With M05-2X, we obtain for a neutral S vacancy in BaZnS2O8 in P-3 (36-atom cell) a calculated largest spacing between adjacent energy levels near the Fermi level of 6.422 eV, a calculated ε(lowest unoccupied) − ε(highest occupied) of 6.422 eV, a net spin magnetisation per cell of 6 μ_B and a highest spin moment of any atom of 1.326 μ_B.
Calculations on YTl₂GaI₆ in R3 with DSH yield a calculated largest spacing between adjacent energy levels near the Fermi level of 3.891 eV and a calculated ε(lowest unoccupied) − ε(highest occupied) of 3.891 eV.
With SCAN, we obtain for a neutral Y vacancy in LiYPo2 in R-3m (28-atom cell) (remark: doubtful: the moment doesn't fit the electron count, so bands are partly filled on this k-mesh) a calculated largest spacing between adjacent energy levels near the Fermi level of 0.941 eV and a calculated ε(lowest unoccupied) − ε(highest occupied) of 0.000 eV.
With r²SCAN+D3(BJ)-ATM, we obtain for the neutral Cu interstitial (Cuᵢ) in Cd₃Zn₅S₅Se₃ in Cm (periodic cell with 32 atoms) a calculated largest spacing between adjacent energy levels near the Fermi level of 1.368 eV and a calculated ε(lowest unoccupied) − ε(highest occupied) of 0.000 eV.
With HSE06, we obtain for a Pt-on-Pd substitution (Pt_Pd) in Cs₂PdS₂ in Cmc2₁ (doped with 16.7% platinum) a calculated largest spacing between adjacent energy levels near the Fermi level of 2.155 eV and a calculated ε(lowest unoccupied) − ε(highest occupied) of 2.155 eV.
With HSE06, we obtain for the neutral O vacancy (V_O) (next to 3 Mg and 1 Sn) in Mg₂Sn₂GeO₈ in C2/m (periodic cell with 26 atoms) a calculated largest spacing between adjacent energy levels near the Fermi level of 2.842 eV and a calculated ε(lowest unoccupied) − ε(highest occupied) of 2.842 eV.
With HISS, we obtain for K4Ru2OCl10 in I4/mmm (remark: doubtful: the cells may be in different spin or electronic states, so their differences needn't come from the stated change) a calculated largest spacing between adjacent energy levels near the Fermi level of 2.054 eV and a calculated ε(lowest unoccupied) − ε(highest occupied) of 1.709 eV.
With TASK, we obtain for the neutral O interstitial (Oᵢ) in Ca₂SiS₄ in Ama2 (periodic cell with 28 atoms) a calculated largest spacing between adjacent energy levels near the Fermi level of 3.463 eV and a calculated ε(lowest unoccupied) − ε(highest occupied) of 3.463 eV.
With HLE17, we obtain for Ba₂LaTaO₆ in R3̄ a calculated largest spacing between adjacent energy levels near the Fermi level of 3.481 eV and a calculated ε(lowest unoccupied) − ε(highest occupied) of 3.481 eV.
With HSE06, we obtain for a Si-on-N substitution (Si_N) (next to 2 Ga and 2 In) in InGa₄N₅ in Imm2 (on 1 of 15 sublattice sites) a calculated largest spacing between adjacent energy levels near the Fermi level of 0.622 eV, a calculated ε(lowest unoccupied) − ε(highest occupied) of 0.622 eV, a net spin magnetisation per cell of 1 μ_B and a highest spin moment of any atom of 0.234 μ_B. In the lab, InGa4N5 (alloy, P63mc) shows a band gap of 2.66 eV (film, 45 nm, band-edge photoluminescence peak).
With HSE06, we obtain for MgCdZn₂S₄ in I4̄2m a calculated largest spacing between adjacent energy levels near the Fermi level of 3.176 eV and a calculated ε(lowest unoccupied) − ε(highest occupied) of 3.176 eV.
Calculations on a La-on-Sr substitution (La_Sr) in Sr₂FeAuO₆ in R3̄ (on 1 of 6 sublattice sites) with HSE06 (remark: not the ground state) yield a calculated largest spacing between adjacent energy levels near the Fermi level of 0.851 eV, a calculated ε(lowest unoccupied) − ε(highest occupied) of 0.000 eV, a net spin magnetisation per cell of 14 μ_B and a highest spin moment of any atom of 4.036 μ_B.
Calculations on Fr₂LuAgBr₆ in Fm3̄m with r²SCAN yield a calculated largest spacing between adjacent energy levels near the Fermi level of 3.552 eV and a calculated ε(lowest unoccupied) − ε(highest occupied) of 3.552 eV.
With HSE06, we obtain for a Sc-on-Ca substitution (Sc_Ca) in ilmenite-type CaSnO₃ (on 1 of 14 sublattice sites) a calculated largest spacing between adjacent energy levels near the Fermi level of 4.550 eV and a calculated ε(lowest unoccupied) − ε(highest occupied) of 0.000 eV. As measured, undoped CaSnO3 (R-3) has a band gap of 4.4 eV (powder, optical absorption).
Calculations on ZrSnS₃Se in C2/m with r²SCAN yield a calculated largest spacing between adjacent energy levels near the Fermi level of 0.312 eV and a calculated ε(lowest unoccupied) − ε(highest occupied) of 0.312 eV.
Calculations on a Sn-on-Si substitution (Sn_Si) (site 2 of 5) in GeSi₁₃ in R3 (on 1 of 39 sublattice sites) with PBEsol0 yield a calculated largest spacing between adjacent energy levels near the Fermi level of 1.642 eV and a calculated ε(lowest unoccupied) − ε(highest occupied) of 1.642 eV.